DFT results

We ran PBE on W2N (I41/amd) (remark: doubtful: it includes the strain energy of another functional's geometry) and found that its ΔE_f is -0.06 eV/atom. Experimentally, W2N (Fm-3m) has a formation enthalpy of -17 kcal/mol (298 K).

We ran PBE on HfO₄Sn (Cmmm) (lattice parameters set to SnGeO₄ values) and found that its static dielectric constant ε_0 is 15.8.

When Al₂C₄Hf₃Nb₃ (P3m1) (under 4 GPa pressure) is calculated with r²SCAN, the calculated band-gap energy is 0.00 eV.

When NiSi (P63/mmc) is calculated with PBE, the volume is 12.9 A^3/atom. As measured, NiSi (Pnma) has a volume of 12.10 Å³/atom (diffraction).

When Ba₅O₁₅V₄Zr (P1) is calculated with r²SCAN, the net spin moment is 0.16 Bohr magnetons per atom.

We ran HSE06@PBE on tin(IV) nitride (P6₃) and found that its calculated min. direct gap is 1.315 eV. Experiment gives Sn3N4 (γ, spinel, Fd-3m) a band gap of 1.55 eV.

When BaO₆PbTi₂ (Fm3̄m) is calculated with MACE-MPA-0+D3(BJ) (machine-learned potential), the K_0 is 178 GPa.

We ran PBE on O₆PbSnSr₂ (C2/m) ((001)-plane biaxial strain: +1.5%) and found that its d_max from Sn to its first coordination shell is 2.108 angstrom and its lattice strain Δd/d_0 of the (001) planes is -1.221 %.

When MgZnO2 (R-3m) (-1.2% biaxial strain in the (0001) plane) is calculated with PBEsol, the softest optical mode frequency at q = 0 (negative if unstable) is 169.6 cm-1, the average high-frequency dielectric constant is 3.990, the zero-frequency electronic refractive index (directional average) is 1.998 and the birefringence (n_e − n_o) is -0.005.

When MnP-type CrP (Pnma) is calculated with PBEsol, the N(E) within ~0.2 eV of E_F is 0.824 states/eV per atom.

We ran PBEsol on O₆SnSr₂Ti (P4/mmm) (under 4 GPa pressure) (remark: doubtful) and found that its effective mass of electrons is 0.62 m_0.

When CdCuS₂ (P4̄m2) (under 2 GPa pressure) is calculated with RPBE, the N(E) within ~0.2 eV of E_F is 0.825 states/eV per atom and the average Fermi velocity is 2.800 10⁵ m/s.

When Fe₅O₈Zn (Cm) is calculated with PBE+U, the maximum local spin moment is 4.280 μB.

When PtS₄Sn (P3̄m1) is calculated with PBEsol (remark: doubtful: it includes the strain energy of another functional's geometry), the ΔE_f is -0.39 eV/atom.

When Hf2W3N5 (I4/mmm) is calculated with PBE (remark: doubtful), the N(E) within ~0.2 eV of E_F is 0.406 states/eV per atom.

We ran PBEsol on AsPTa₂ (Imm2) (+2.25% uniaxial strain parallel to [100]) (remark: doubtful) and found that its N(E) within ~0.2 eV of E_F is 0.141 states/eV per atom.

We ran PET-OMAD-S (machine-learned potential) on InBi (Pmmn) (-2% biaxial strain in the (001) plane) (remark: without LO-TO splitting) and found that its highest phonon wavenumber at q = 0 (without LO–TO splitting) is 136 cm-1.

When AlCo₂Mo (Fm3̄m) is calculated with PBEsol, the N(E) within ~0.2 eV of E_F is 1.022 states/eV per atom, the average Fermi velocity is 2.235 10⁵ m/s, the spin polarisation in the vicinity of the Fermi level is 1.59 % and the maximum local spin moment is 1.054 μB.

When manganese(II) telluride (P6₃/mmc) is calculated with SCAN, the maximum local spin moment is 4.114 μB. Measurements on it find an ordered moment of 5 μB (NiAs type, for Mn).

We ran PBEsol on Sr2GaBiO6 (Fm-3m) (on the lattice of Sr2GaTaO6) and found that its average nearest-neighbor distance ⟨d_NN⟩ is 2.100 angstrom and its avg. NN distance at the Bi site (6 neighbors) is 2.031 angstrom.

When gallium(III) arsenide ([111] axis strained by +2%, remaining dimensions unchanged) is calculated with GFN1-xTB (tight binding), the E_strain is 3.074 meV per atom and the uniaxial normal stress (compression negative) is 2.012 GPa.

We ran PBEsol on MoRu (P6̄m2) (-1% uniaxial strain parallel to [112̄0]) and found that its N(E) within ~0.2 eV of E_F is 0.883 states/eV per atom, its average Fermi velocity is 5.151 10⁵ m/s, its E_strain is 1.401 meV per atom and its uniaxial normal stress (compression negative) is -3.317 GPa.

When magnesium metastannate (R3m) (+2% (0001) biaxial strain, out-of-plane dimension fixed) is calculated with rev-vdW-DF2, the E_strain is 11.79 meV per atom and the average in-plane stress (tensile positive) is 6.693 GPa.

We ran PBE on scandium aluminate (R3) and found that its ΔE_f is -3.16 eV/atom.

We ran PBEsol on Al₄Cu₃Ni (Pmmm) (+1.2% uniaxial strain parallel to [100]) (remark: doubtful: the k-mesh, or the interpolation on it, may be too coarse) and found that its N(E) within ~0.2 eV of E_F is 0.221 states/eV per atom.

We ran MS2 on CdS₂Sn (P4/mmm) (+1% uniaxial strain parallel to [100]) and found that its N(E) within ~0.2 eV of E_F is 0.171 states/eV per atom and its average Fermi velocity is 6.617 10⁵ m/s.

We ran r²SCAN+rVV10 on aluminum oxide chloride (Pmmn) (+2% uniaxial strain parallel to [100]) and found that its softest optical mode frequency at q = 0 (negative if unstable) is 130.7 cm-1.

We ran PET-OMat-S+D3(BJ) (machine-learned potential) on beta-silicon nitride (starting from the P63 structure) and found that its structural energy difference relative to the P63/m form is 0.00 meV per atom.

When Br₆Cs₂GeSn (P4/mmm) is calculated with PBE, the volume is 38.9 A^3/atom.

When Co₂FeTe₄ (C2/m) (under 5 GPa pressure) is calculated with r²SCAN+rVV10 (remark: doubtful), the volume is 19.1 A^3/atom.

When IrLi₂O₆Re (R3) ((0001)-plane biaxial strain: +2%) is calculated with SevenNet-0 (machine-learned potential), the volume is 10.4 A^3/atom.

We ran PBE on CuSn₄ (Ccce) and found that its volumetric mass density is 7.297 g/cc, its average nearest-neighbor distance ⟨d_NN⟩ is 2.794 angstrom, its cell length a is 6.451 angstrom, its unit-cell parameter b is 11.90 angstrom, its c lattice constant is 6.386 angstrom and its avg. NN distance at the Cu site (8 neighbors) is 2.811 angstrom.